## ordered Hf0.5Ti0.5O2 (P4/nbm), -2.4% biaxial strain parallel to (001)
PBEsol results
m_e*: 1.53 mₑ

## LaNi2P2 (I4/mmm)
PBE results
volume per atom: 15.5 A^3/atom
observed: volume 15.47 Å³/atom (diffraction)